Simulation summary

formula	space group	functional	remark	average volume per atom [Å³/atom]	expt.
PuGe₃	Pm-3m, cubic	SevenNet-0 (machine-learned potential)	not the ground state	17.9	-
Ti₃Ru₂Au	P4/mmm, tetragonal	PET-OMat-S (machine-learned potential)	-	15.6	-
Sr₃Ga₂As₄	C2/m, monoclinic	r2SCAN	-	27.4	-
ordered Cd₀.₂Hg₀.₄Zn₀.₄Se	Imm2, orthorhombic	HSE06	-	26.7	-
ordered MgZn₀.₅Cd₀.₅LaIn	P-4m2, tetragonal	PBEsol	-	24.4	-
Mo₂Ir₃Co₃	Amm2, orthorhombic	PBEsol	-	12.9	-
LaCo2Ga5	Immm	PET-OMat-S (machine-learned potential)	-	17.3	-
Ca₄AuAgN₂	Amm2, orthorhombic	r2SCAN+D3(BJ)-ATM	-	19.6	-
SrCaPtAl	R3m, rhombohedral	MACE-MPA-0 (machine-learned potential)	-	31.4	-
NbIr₅Ga₄	P4/mmm, tetragonal	SevenNet-l3i5 (machine-learned potential)	-	14.8	-
ordered YAgSe₀.₅S₀.₅Te	Cm, monoclinic	HSE06	-	26.5	-
ordered W₀.₅Mo₀.₅Pd₂	P4/mmm, tetragonal	EAM (force field)	-	15.9	-
HfZr₂Se₃TeS₂	Cm, monoclinic	r2SCAN+D3(BJ)	-	25.6	-
wurtzite-stannite MgCu₂SiS₄	-	HSE06	-	18.9	volume = 18.83 Å³/atom (293 K, diffraction)
Al₂SeSTe	Cc, monoclinic	SevenNet-0 (machine-learned potential)	-	28.3	-
Ba2SrWO6	C2/m	r2SCAN	-	15.8	-